Simulation summary

YPSe4 (P-1), at 1 GPa by r2SCAN+rVV10 -> theoretical band gap 1.5 eV
Hf2MoN (Immm, no. 71) by DFT-LDA -> formation energy -1.0 eV/atom
V6Ge2P (P-62m) by PET-OMat-S (machine-learned potential) -> lowest optical phonon at the zone centre (negative if imaginary) 103.7 cm⁻¹
F4H2KRb (I422, no. 97), at a pressure of 8 GPa by HSE06 hybrid DFT -> theoretical smallest direct gap 9.857 eV
Cd3HgTe4 (Pmm2, no. 25) by PET-MAD-S 1.6 (machine-learned potential) -> formation energy -0.5 eV/atom
chalcostibite copper antimony disulphide (Pnma, no. 62), (100) biaxial strain, ε = +2.4% by DFT (PBEsol) (remark: without LO-TO splitting) -> highest zone-center phonon frequency 323 cm-1; vs measured: CuSbS2 (chalcostibite, Pnma): highest zone-centre phonon = 335 cm⁻¹ (film, Raman)
K2Na2SSe (P4mm) by r2SCAN meta-GGA -> highest zone-centre vibration of the computed cell 238.1 cm⁻¹
GeTi2 (I4/mmm, no. 139) by r2SCAN meta-GGA -> volume 16 Å³/atom
MoN6Nb5 (P-62m, no. 189) by HSE06 hybrid DFT -> theoretical band gap 0.0 eV
CdMg2S2Se4Zn3 (P1, no. 1) by DD-RSH-CAM -> theoretical smallest direct gap 3.517 eV
InAl3AsP3 (Amm2) by HSE06 hybrid DFT -> theoretical smallest direct gap 1.824 eV
3R-CuO2Y by DD-r2SCANH -> theoretical band gap 4.5 eV; vs measured: CuO2Y (phase not stated): optical gap = 3.5 eV
Ag2F6Sn (P-31m, no. 162), at the lattice parameters of Na2SnF6 by HSE06 hybrid DFT -> theoretical band gap 2.8 eV
Pb2HfTiO6 (Imm2), at 8 GPa by MS0 -> theoretical band gap 1.7 eV
magnesium germanium diarsenide (I-42d, no. 122) by r2SCAN meta-GGA -> shear modulus (Hill average) 29.46 GPa, Young's modulus (Hill average) 75.98 GPa, elastic constant C11 92.61 GPa, elastic constant C12 44.29 GPa, elastic constant C13 48.79 GPa, elastic constant C33 74.71 GPa
BiCa2Sb2 (Immm, no. 71), (100) biaxial strain, ε = -2.4% by DFT (PBEsol) -> density of states within about 0.2 eV of the Fermi level 0.397 states/eV per atom, energy relative to the unstrained cell 6.713 meV/atom, mean in-plane stress, positive in tension -1.527 GPa
PdPtScZn (F-43m, no. 216) by PET-OMat-S (machine-learned potential) -> lowest optical phonon at the zone centre (negative if imaginary) 92.36 cm⁻¹
LaPt3Rh2 (Cmmm, no. 65) by HSEsol -> theoretical band gap 0.0 eV
wurtzite indium monoantimonide, +1.5% [0001] uniaxial strain, lateral dimensions fixed by r2SCAN meta-GGA -> lowest optical phonon at the zone centre (negative if imaginary) 33.39 cm⁻¹
La2Se4Sr (Fd-3m, no. 227) by PBEsol+D3 (remark: doubtful: it includes the strain energy of another functional's geometry) -> formation energy -2.0 eV/atom
GeMoSi (Fdd2, no. 43) by HSE06 hybrid DFT -> volume 14 Å³/atom
MoO6Y2 (I-42m, no. 121) by DFT (PBEsol) -> lowest optical phonon at the zone centre (negative if imaginary) 71.93 cm⁻¹, mean electronic relative permittivity 4.163, long-wavelength refractive index (mean over directions) 2.040, birefringence (extraordinary less ordinary index) -0.028
In2Ir (P4/mmm, no. 123) by r2SCAN meta-GGA -> phonon-limited resistivity at 300 K 10 μΩ cm
Mg2Ga2S2Se3 (P-3m1) by HSE06+D3 -> lowest optical phonon at the zone centre (negative if imaginary) 30.41 cm⁻¹